Ge2 Ir1 Ni1 (space group Pmc21) by LDA → density 11.79 g/cc, avg. NN distance r_NN 2.364 Å, lattice parameter along the a axis 3.490 Å, cell length b 5.924 Å, lattice parameter c 5.400 Å, ⟨d⟩ from the Ir site to its 10 NNs 2.632 Å
elemental iron (space group I4/mmm), [100] axis strained uniaxially by +1.6% by PBE → volume per atom 10.9 Å³ per atom [measured: unstrained Fe (Im-3m): volume = 11.78 Å³/atom (298 K, diffraction)]
Al1 Ga2 P3 (space group Cm) by PBEsol → computed band gap E_g 1.39 eV
Hf1 N4 Zr3 (space group Cmmm) by vdW-DF-cx → electronic DOS in a window of about ±0.2 eV centered on the Fermi energy 0.341 states/eV per atom
2H-copper(I) aluminate (space group P63/mmc) by PET-OMAD-S (machine-learned potential) → volume per atom 9.9 Å³ per atom [measured: volume = 9.99 Å³/atom (diffraction)]
ScLa2AlO6 (space group R3) by SevenNet-l3i5 (machine-learned potential) → enthalpy of formation -3.19 eV/atom
Cd1 Hg1 Pb1 Se3 (space group P-6) by PBE → computed band gap E_g 0.00 eV
In8 S1 Se6 Te1 (space group R3m), under biaxial strain of -3% in the (0001) plane by PBEsol+D3(BJ) → electron effective mass 0.10 m_e